DFT results

| Compound | Symmetry | System | Theory | Remark | Result | measured |
|---|---|---|---|---|---|---|
| tetragonal Mg3BN3 | P4/mmm | Li-on-Mg substitution (4-fold site), 1/24 substitution | HSE06 | doubtful | computed widest gap near the Fermi level 1.010 eV; net spin moment of the cell 0.000 μB; largest spin moment on one atom 0.000 μB | - |
| tetragonal Al3CuAs2Se2 | P-4m2 | - | AM05 | - | computed widest gap near the Fermi level 1.112 eV; computed gap between filled and empty levels 1.112 eV | - |
| tetragonal ordered Ga0.4Al0.6P | I-4m2 | - | MS0 | - | computed widest gap near the Fermi level 2.160 eV; computed gap between filled and empty levels 2.160 eV | - |
| orthorhombic Al2MgO4 | Cmcm | - | evGW0@r2SCAN | - | computed widest gap near the Fermi level 8.543 eV; computed gap between filled and empty levels 8.543 eV | - |
| stannite SnHgCu2S4 | - | As-on-Cu substitution, 1/8 substitution | HSE06 | - | computed widest gap near the Fermi level 0.897 eV; computed gap between filled and empty levels 0.897 eV | undoped SnHgCu2S4 (I-42m): band gap = 0.9 eV (powder, diffuse reflectance) |
| tetragonal AlIn4CuSe8 | P-42m | S-on-Se substitution (next to 1 Al and 2 In), 6.25% S doping | r²SCAN | - | computed widest gap near the Fermi level 0.605 eV; computed gap between filled and empty levels 0.605 eV | - |
| CaGe2O5 | P-1 | Se substituting for O (site 3 of 5), 3.33% Se | TASK | - | computed widest gap near the Fermi level 3.812 eV; computed gap between filled and empty levels 3.812 eV | - |
| HgZn7S8 | Cm | - | HSE06 | - | computed widest gap near the Fermi level 2.599 eV; computed gap between filled and empty levels 2.599 eV | - |